Calculations on zinc-blende ZnSe [F-43m] with revTPSS (remark: without LO-TO splitting) yield a highest optical phonon frequency at Γ of 199 cm^-1. Measurements on it find a highest zone-centre phonon of 205 cm⁻¹ (zinc blende, powder, 300 K, Raman scattering).
Calculations on BN [F-43m] with rVV10 (remark: without LO-TO splitting) yield a highest optical phonon frequency at Γ of 1001 cm^-1. Experimentally, it has a highest zone-centre phonon of 1056 cm⁻¹ (zinc blende (cubic), Raman scattering).
Calculations on fluorite CdF2 [No. 225] with HSEsol (remark: without LO-TO splitting) yield a highest optical phonon frequency at Γ of 314 cm^-1. In experiments on it, the highest zone-centre phonon is 315 cm⁻¹ (300 K, Raman scattering).
Calculations on zincblende AlAs [No. 216] with PET-MAD, harmonic, on a structure that the potential relaxed and DFT didn't (remark: without LO-TO splitting) yield a highest optical phonon frequency at Γ of 353 cm^-1. In experiments on it, the highest zone-centre phonon is 363 cm⁻¹ (zinc blende, Raman).
Calculations on EuGeKS4 [No. 4] with r2SCAN+D4 (remark: without LO-TO splitting) yield a highest optical phonon frequency at Γ of 407 cm^-1.
With PBEsol, harmonic, on the crystal relaxed again in that, we obtain for perovskite CuF3K [No. 140] (remark: without LO-TO splitting) a highest optical phonon frequency at Γ of 474 cm^-1.
Calculations on tiemannite (HgSe) with BLYP (remark: without LO-TO splitting) yield a highest optical phonon frequency at Γ of 96 cm^-1. As measured, HgSe (F-43m) has a highest zone-centre phonon of 133 cm⁻¹ (90 K, Raman scattering).
Calculations on α-Mn3O4 with rev-vdW-DF2 (remark: without LO-TO splitting) yield a highest optical phonon frequency at Γ of 592 cm^-1. Experiment gives Mn3O4 (I41/amd) a highest zone-centre phonon of 660 cm⁻¹ (tetragonal spinel, single crystal, 300 K, Raman scattering).